crystal; space group; method; remark; ΔE_f [eV/atom]; lab value
Pb3MgSe2Te2; R3m, #160; PET-MAD-S 1.6 (machine-learned potential); -; -0.72; -
cesium silver selenide (CsAg3Se2); P-3m1, #164; r²SCAN; -; -0.53; -
In3Al2As4Sb; Imm2, #44; MS0; doubtful: it includes the strain energy of another functional's geometry; -0.33; -
tin scandium sulfide (SnSc4S7); P-3m1, #164; r2SCAN+rVV10; -; -1.91; -
KNa2H2F; Amm2; vdW-DF-cx; -; -1.15; -
AlGaAsSb; Cc, #9; MACE-MPA-0 (machine-learned potential); -; -0.27; -
lanthanum bismuth selenide (La3BiSe3); C2/m, #12; HSE06; -; -1.92; -
PdCoIn2 intermetallic; Fm-3m, #225; r²SCAN; -; -0.20; -
magnesium mercury zinc sulfide (Mg2HgZnS4); P-4m2, #115; r²SCAN; -; -1.12; -
Ba2TiS2Te2; I4/mmm, #139; r²SCAN; -; -1.87; -
NbNi2Zn intermetallic; P4/mmm, #123; PBEsol; -; -0.24; -
Y3RuZn2 intermetallic; P4/mmm, #123; r²SCAN; -; -0.41; -
In3Zn intermetallic; Pm-3m, #221; PBEsol; -; 0.09; -
Ag3SbTe3; R3c; PBEsol; -; 0.00; -
Cd2Ge2PSbAs2; C2, #5; PBEsol; -; -0.02; -
HgSb2Te2Cl2; C2/m; HSE06; doubtful: it includes the strain energy of another functional's geometry; -0.37; -
GeHf2C3; P3m1, #156; MACE-MPA-0 (machine-learned potential); -; -0.02; -
Cd3Zn3S5Se; P3m1, #156; r²SCAN; -; -0.86; -
anticotunnite lithium sulfide; -; LDA; doubtful: it includes the strain energy of another functional's geometry; -1.42; Li2S (Fm-3m): formation enthalpy = -1.525 eV/atom (298 K)
tantalum vanadium nitride (Ta4VN5); P-6m2, #187; r2SCAN+SOC; -; -1.29; -
indium gallium bismuth sulfide (InGa3Bi4S4); P1, #1; HSE06+D3(BJ); -; -0.45; -
GaAlBN3; Imm2, #44; LDA; doubtful: it includes the strain energy of another functional's geometry; -1.07; -
francium cesium platinum hydride (FrCsPtH2); Cmcm, #63; r²SCAN; -; -0.37; -
BiAlO2S; P4mm, #99; MACE-MPA-0 (machine-learned potential); -; -1.78; -